DFT results

YNaO2 (I41/amd)
functional: PBEsol
mean atomic volume: 13 Å³/atom
experiment: YNaO2 (C2/c): volume = 13.62 Å³/atom (diffraction)

Bi4Ag2Au (C2/m)
functional: PET-OMAD-S (machine-learned potential)
remark: without LO-TO splitting
top zone-centre optical mode: 122 cm-1

Bi4Se7S (Cm)
functional: rev-vdW-DF2
direction-averaged hole mass mh (harmonic mean): 0.233 mₑ

Lu5Se4O (I4/mmm)
functional: r2SCAN
density: 9.690 g/cm^3
avg. NN distance rNN: 2.587 Å
lattice parameter along the a axis: 3.846 Å
c-axis length: 27.96 Å
O-site bond length averaged over the 6 nearest neighbours: 2.536 Å

MgPbSSe (R3m), R3m ordered phase, 25% dissimilar pairs
functional: r2SCAN
mean atomic volume: 23 Å³/atom

Sc2Al2B3N7 (Imm2), on the lattice of Ga2Al2B3N7
functional: PBEsol
calculated direct gap Eg,dir: 1.165 eV

Tl4SiGeS10 (P1)
functional: MS0
remark: doubtful: it includes the strain energy of another functional's geometry
formation energy: -0.2 eV/atom

HfH2S2 (C2/m)
functional: rev-vdW-DF2
calculated direct gap Eg,dir: 2.025 eV